formula; space group; case; method; remark; highest zone-center phonon [cm-1]; observed
hexagonal B₂Cl₃I₃; P6̄; at 1 GPa; optPBE-vdW; without LO-TO splitting; 884; -
tetragonal Cs₂MoCl₅; P4/mmm; -; HSE; "not the ground state; without LO-TO splitting"; 291; -
MgNiP; I4/mmm; -; PET-OMat-S (machine-learned potential); without LO-TO splitting; 360; -
monoclinic NaLa₂TlTe₄; P2/m; -; r²SCAN; without LO-TO splitting; 146; -
LaBiCu2O2Te2; P4mm; on the lattice of LaYCu2O2Te2; HSE; without LO-TO splitting; 414; -
rhombohedral HgGa₄Bi₄Se; R3m; -; r²SCAN; without LO-TO splitting; 229; -
InN; F-43m; -4.5% biaxial strain in the (110) plane; PBEsol+D3(BJ); without LO-TO splitting; 517; InN (F-43m): highest zone-centre phonon = 457 cm⁻¹ (film, Raman scattering)
cubic LiPtIn₂; Fm3̄m; -; WC; without LO-TO splitting; 309; -
monoclinic Ca₂MgSe₃; Cc; -; r²SCAN; without LO-TO splitting; 271; -
Co3InAl2; P4/mmm; -; GGA-PBEsol; without LO-TO splitting; 394; -
trigonal Zn₂Cd₄SeTe₅; P3m1; -; HSE; without LO-TO splitting; 215; -
tetragonal HfZr₃Ni₂; P4mm; -; PET-OMat-S (machine-learned potential); without LO-TO splitting; 209; -